DFT-PBEsol run on SrPbV2O8 (P-3) (remark: doubtful: two programs disagree under PBEsol) finished: B_0 = 14 GPa
DFT-HSE06 run on rhombohedral Pd₃Si₂ (R3̄m) finished: B_0 = 154 GPa
DFT-PBEsol run on orthorhombic Al₃BP₃Sb (Amm2) finished: B_0 = 87 GPa
WC run on orthorhombic SrO₃ (Aea2) finished: B_0 = 63 GPa
DFT-PBEsol run on cubic CsRbZnS (F4̄3m) finished: B_0 = 18 GPa
EAM (force field) run on ZrAuAg2 (I-4m2) (remark: doubtful: it relaxed to a cell whose proportions differ from the given one's by over 8%) finished: B_0 = 117 GPa
MACE-MPA-0 (machine-learned potential) run on monoclinic Pb₃ZnSeTe₃ (Pm) finished: B_0 = 29 GPa
DFT-HSE06 run on tetragonal Ca₂Li₂SeTeF₂ (P4mm) finished: B_0 = 49 GPa
PET-MAD-S 1.6 (machine-learned potential) run on orthorhombic AgAu₂Cu₅ (Cmmm) finished: B_0 = 131 GPa
PET-OMAD-S (machine-learned potential) run on cubic magnesium iron hexahydride (Fm3̄m) finished: B_0 = 77 GPa [lab value: bulk modulus 75.4 GPa (powder, high-pressure synchrotron X-ray diffraction)]
PET-OMat-S (machine-learned potential) run on orthorhombic IrInS (Pmn2₁) finished: B_0 = 100 GPa
PET-OMAD-S (machine-learned potential) run on cubic GaAs₂ (Pa3̄) finished: B_0 = 66 GPa
MACE-MPA-0 (machine-learned potential) run on monoclinic Hf₂TiZrN₄ (P2/m) finished: B_0 = 264 GPa
PET-OMat-S (machine-learned potential) run on trigonal Ca₂Ni₃ (P3̄m1) finished: B_0 = 39 GPa
PET-OMAD-S (machine-learned potential) run on ullmannite-type IrSbSe (P213) finished: B_0 = 134 GPa
PET-OMat-S (machine-learned potential) run on cubic SrCaAuAg (F4̄3m) finished: B_0 = 39 GPa